Computed values

Crystal, Space group, Case, Theory, Remark, Result, experimental value
AlIr₇, I4/mmm, -, vdW-DF, -, density of states N(E) averaged over approximately EF ± 0.2 eV 0.779 states/eV per atom, -
AgCr₂Se₄, Fd-3m, ↑↑↓↓ spin order, AM05, -, net magnetization 0.00 Bohr magnetons per atom, -
Ti₂BaO₅, Pnma, "(100) biaxial strain, ε = +1.5%", B3PW91, -, calculated Eg 4.66 eV, "unstrained Ti2BaO5 (C2): band gap = 3.4 eV (single crystal, optical absorption edge)"
C3H3IN2O3, P21/m, -, LDA, -, ΔEf -0.28 eV/atom, -
PdY, Cmcm, -, WC, -, density of states N(E) averaged over approximately EF ± 0.2 eV 0.691 states/eV per atom; average Fermi velocity 4.624 10⁵ m/s, -
VTiN₂, R-3m, uniaxially strained by +2.4% along [11-20], GFN1-xTB (tight binding), -, ΔE vs. the undeformed cell 3.644 meV atom⁻¹; uniaxial tensile stress (negative in compression) 5.482 GPa, -
Cu₃LiNa₂C₆, R32, -, PET-OMat-S (machine-learned potential), -, ΔEf 0.27 eV/atom, -
HfFeBC, P4/nmm, +4.5% biaxial strain in the (001) plane, LDA, not the ground state, density of states N(E) averaged over approximately EF ± 0.2 eV 0.464 states/eV per atom; spin polarization P close to the Fermi level -60.44 %; highest spin moment of any atom 1.226 μB, -
Ti6TaAl5, Cmmm, -, WC, -, density of states N(E) averaged over approximately EF ± 0.4 eV 0.897 states/eV per atom, -
Hg₃MgSe₂Te₂, Cmm2, in the MgCd₃Se₂Te₂ lattice, r²SCAN, doubtful, extinction coefficient at 589 nm 1.078, -
Ni2Si, Pnma, -, LDA, -, density of states N(E) averaged over approximately EF ± 0.4 eV 0.405 states/eV per atom, -
famatinite Cu3SbS4, I-42m, +0.5% uniaxial strain along [001], r²SCAN, -, density of states N(E) averaged over approximately EF ± 0.2 eV 0.141 states/eV per atom; ΔE vs. the undeformed cell 0.064 meV atom⁻¹; uniaxial tensile stress (negative in compression) 0.238 GPa, -
IrNbPb₂O₆, Fm-3m, in the Ba₂NbIrO₆ lattice, PBEsol, doubtful, hole eff. mass (directional harmonic avg.) 1.578 m_0; C44 -73.39 GPa, -
SnNi₄, R-3m, -, r²SCAN, without LO-TO splitting, top zone-centre optical mode 261 cm^-1, -
Ti₂CaO₄, Cmcm, -, PBEsol, -, density of states N(E) averaged over approximately EF ± 0.4 eV 0.419 states/eV per atom, -
GaCo₇, I4/mmm, -, MACE-MPA-0 (machine-learned potential), -, C44 118.5 GPa; isotropic Poisson ratio (VRH) 0.304; longitudinal sound velocity vl (polycrystalline) 5.722 km/s; aggregate shear-wave velocity VS 3.038 km/s; elastic Debye temperature θD 450.9 K, -